DFT results

* ZrGeO4 in I-4m2, at 4 GPa: PET-OMat-S (machine-learned potential) volume per atom 13 A^3/atom [lab value: ZrGeO4 (I41/a) at ambient pressure: volume 10.41 Å³/atom (diffraction)]
* MoTi2N3 in #71: DFT (PBEsol) electronic density of states near the Fermi level (within about 0.2 eV) 0.449 states/eV per atom
* SnGeSi2O8 in #143, under 6 GPa pressure: PBEsol+D3(BJ) electron band mass 0.67 mₑ
* AlTaO4 in R-3m: DFT (PBE) lowest zone-center optical phonon frequency (negative if imaginary) -120.4 cm^-1